DFT results

PBEsol predicts that AlBN₂ (space group P-4m2, No. 115) (+2% isotropic strain within the (110) plane) has a hole mass (harmonic mean over directions) of 0.675 m_e, a shear modulus (Hill average) of 172.5 GPa, a Young's modulus (Hill average) of 419.4 GPa, an energy relative to the unstrained cell of 8.690 meV/atom and a mean in-plane stress, positive in tension of 8.492 GPa.

revPBE gives rock-salt barium telluride (+2% isotropic strain within the (001) plane) (remark: doubtful) a mean electron effective mass of 0.29 electron masses.

PBEsol predicts that BInN₂ (space group P-4m2, No. 115) has a hole mass (harmonic mean over directions) of 0.294 m_e, a shear modulus (Hill average) of 113.6 GPa, a Young's modulus (Hill average) of 290.7 GPa, an elastic constant C11 of 397.8 GPa and an elastic constant C12 of 73.34 GPa.

PET-OMAD-S (machine-learned potential) gives Cu₂HfTa (space group P-6m2, No. 187) a shear modulus (Hill average) of 21.01 GPa, a Young's modulus (Hill average) of 59.97 GPa, an elastic constant C11 of 152.2 GPa, an elastic constant C12 of 141.2 GPa, an elastic constant C13 of 100.5 GPa and an elastic constant C33 of 248.4 GPa.

GW (G0W0 from PBE) gives alpha-quartz silica (space group P3₁21, No. 152) a computed band gap of 8.83 eV. Experiment gives it a band gap of 9.0 eV (quartz, approximate).

PBEsol predicts that half-Heusler CoSnV has a lowest optical phonon at the zone centre (negative if imaginary) of 228.5 cm⁻¹ and a birefringence (extraordinary less ordinary index) of 0.000.

AM05 predicts that B2 RhAl (space group Pm-3m) has a density of states within about 0.4 eV of the Fermi level of 0.320 states/eV per atom.

GFN1-xTB (tight binding) predicts that rock-salt lead selenide (space group Fm-3m, No. 225) (uniaxial [001] strain of +3%) has a volume of 26.8 Å³ per atom. In the lab, unstrained PbSe (Fm-3m) shows a volume of 28.71 Å³/atom (diffraction).

r2SCAN predicts that CNVW (space group P3m1, No. 156) (remark: doubtful) has a resistivity at 300 K of 25.8 μΩ cm.

PBE predicts that epsilon-hafnium dihydride has a volume of 8.7 Å³ per atom. In experiments on it, the volume is 8.79 Å³/atom (diffraction).

PBE+D3(BJ) gives 2H-tin disulfide an elastic constant C33 of 30.84 GPa, an elastic constant C44 of 11.56 GPa and a Poisson's ratio (Hill average) of 0.235. Measurements on SnS2 (P-3m1) find a C33 of 39 GPa (2H (also labelled 1T), trigonal berndtite, single crystal, 295 K, rho*v_L^2 from time-domain Brillouin scattering velocity).

PBEsol gives sphalerite-type cadmium selenide a shear modulus (Hill average) of 15.38 GPa, a Young's modulus (Hill average) of 42.02 GPa, an elastic constant C11 of 63.92 GPa, an elastic constant C12 of 46.36 GPa, an elastic constant C44 of 22.39 GPa and a highest zone-centre vibration of the computed cell of 182.7 cm⁻¹. Experimentally, CdSe (F-43m) has a Young's modulus of 53 GPa (film, on GaSb (211)B substrate, nanoindentation). Experimentally, CdSe (P63mc) has a shear modulus of 15.3 GPa.

PET-OMAD-S (machine-learned potential) gives antifluorite rubidium telluride (space group Fm-3m, No. 225) a shear modulus (Hill average) of 5.92 GPa, a Young's modulus (Hill average) of 15.32 GPa, a highest zone-centre vibration of the computed cell of 87.71 cm⁻¹, a Poisson's ratio (Hill average) of 0.294, a longitudinal speed of sound in a polycrystal of 2.475 km/s and a transverse speed of sound in a polycrystal of 1.337 km/s.

PET-OMAD-S (machine-learned potential) predicts that SnCdSe2 (space group R-3m) has an elastic constant C44 of 29.07 GPa, a Poisson's ratio (Hill average) of 0.330, a longitudinal speed of sound in a polycrystal of 3.677 km/s, a transverse speed of sound in a polycrystal of 1.851 km/s and an elastic Debye temperature of 213.3 K.

r2SCAN predicts that zinc-blende ZnS (+2.4% isotropic strain within the (001) plane) has an energy relative to the unstrained cell of 6.165 meV/atom and a mean in-plane stress, positive in tension of 2.102 GPa.

r2SCAN+D4 predicts that silver indium selenide (space group R-3m, No. 166) has a density of states within about 0.2 eV of the Fermi level of 0.157 states/eV per atom and a mean Fermi velocity of 3.784 10⁵ m/s.